DFT results

Calculations on CaLaGaSn (space group No. 38) with DFT (LDA) yield a mean density of states in a window of roughly ±0.2 eV centred on EF of 0.566 states/eV per atom and a Fermi-surface average of vF of 2.951 10⁵ m/s.

With DFT (LDA), we obtain for Mn2GaAl (space group P4/mmm) a computed band gap of 0.00 eV.

With DFT-r2SCAN, we obtain for TaAsP (space group No. 13) (-1.6% uniaxial strain along [010]) a lattice constant a of 7.681 Å, a lattice parameter b of 6.618 Å, a lattice parameter c of 9.131 Å, a mass per unit volume of 9.430 g/cm3, an average nearest-neighbour interatomic distance of 2.513 Å and a minimum first-shell coordination distance d_min of P of 2.248 Å.

With r2SCAN+rVV10, we obtain for SnMoS4 (space group No. 8) (remark: doubtful: the gap is so narrow that the bands may be inverted) an electron band mass of 0.54 mₑ.

Calculations on Ti5Al (space group No. 65) (-1.6% biaxial strain in the (001) plane) with EAM (force field) yield an E_strained − E_unstrained of 4.073 meV/atom and an average in-plane stress (tensile positive) of -2.445 GPa.

Calculations on Mn2Fe3Ni2 (space group No. 107) (-3% biaxial strain in the (110) plane, other dimensions held) with DFT-PBEsol (remark: doubtful: the average over energy may be far from the value at the Fermi level itself, and can even change the other way) yield a mean density of states in a window of roughly ±0.2 eV centred on EF of 1.146 states/eV per atom.

With DFT (LDA), we obtain for TiMnSb (space group P4/nmm) (+3.38% shear strain between [001] and [100]) a computed band gap of 0.00 eV.

As measured, C3H12GaN (R3m) has a volume of 9.78 Å³/atom (150 K, diffraction). Calculations on C3H12GaN (space group No. 160) with SCAN+rVV10 yield a V/N of 8.9 Å³ per atom.

Calculations on In5N2Sb3 (space group Cm) with PET-MAD-S 1.6 (machine-learned potential) (remark: without LO-TO splitting) yield a maximum zone-center phonon frequency (no LO-TO splitting) of 486 1/cm.

Calculations on NiAs-type AlP (space group P63/mmc) (-1.5% biaxial strain in the (11-20) plane) with PET-OMAD-S (machine-learned potential) yield an E_strained − E_unstrained of 3.938 meV/atom and an average in-plane stress (tensile positive) of -2.792 GPa.

Calculations on HfRuGe (space group Pnma) (+1% biaxial strain in the (100) plane) with DFT-r2SCAN yield a lattice constant a of 6.378 Å, a lattice parameter b of 4.178 Å, a lattice parameter c of 7.483 Å, a mass per unit volume of 11.73 g/cm3, an average nearest-neighbour interatomic distance of 2.607 Å and a minimum first-shell coordination distance d_min of Ru of 2.491 Å.

With vdW-DF-cx, we obtain for Sc4ZrAg5 (space group P4/mmm) (remark: doubtful: it includes the strain energy of another functional's geometry) a heat of formation of -0.23 eV per atom.

Calculations on ZrZnInAl (space group No. 47) with DFT (LDA) yield a mean density of states in a window of roughly ±0.2 eV centred on EF of 0.252 states/eV per atom, a Fermi-surface average of vF of 8.169 10⁵ m/s, an isotropic shear modulus μ (Hill approximation) of 74.17 GPa, a VRH-averaged elastic modulus E of 183.2 GPa, a VRH Poisson's ratio of 0.235 and a longitudinal acoustic velocity (polycrystalline average) of 5.480 km s⁻¹.

Calculations on V2MoZrN4 (space group No. 187) with MACE-MPA-0 (machine-learned potential) yield an incompressibility of 353 GPa.

With r2SCAN+rVV10, we obtain for C2H9N4O4Sb (space group No. 9) a V/N of 9.3 Å³ per atom.

Calculations on Ag2AlBO4 (space group No. 82) with DFT-PBEsol yield a heat of formation of -1.68 eV per atom.

Calculations on Ba3CdO4 (space group No. 65) (on the lattice of Ba3SrO4) with TPSS (remark: doubtful) yield a hole effective mass (harmonic mean over directions) of 1.005 mₑ.

With DFT-r2SCAN, we obtain for CsAs4N3O6 (space group No. 191) (+1.8% shear strain between [1-100] and [11-20]) (remark: doubtful) a hole effective mass (harmonic mean over directions) of 2.374 mₑ.

With DFT-HSE06, we obtain for In3AlP2Sb2 (space group Cm) a computed band gap of 1.04 eV.

Calculations on GdCoGe3 (space group I4mm) with DFT-r2SCAN yield a mean density of states in a window of roughly ±0.2 eV centred on EF of 0.323 states/eV per atom, a degree of spin polarisation around EF of -2.74 % and a highest spin magnetic moment among all atomic sites of 6.788 μ_B.

With DFT-HSE06, we obtain for LaAu2Zn2 (space group I4/mmm) (remark: without LO-TO splitting) a maximum zone-center phonon frequency (no LO-TO splitting) of 156 1/cm.

With DFT (LDA), we obtain for IrCu15 (space group No. 187) a mean density of states in a window of roughly ±0.4 eV centred on EF of 0.423 states/eV per atom.

Calculations on hexagonal InGaO3 (+0.75% shear strain between [1-100] and [0001]) with SOGGA yield an E_strained − E_unstrained of 0.189 meV/atom and a shearing stress (τ) of 0.695 GPa.

Calculations on MgC2 (space group No. 136) with DFT (LDA) yield a V/N of 12.2 Å³ per atom.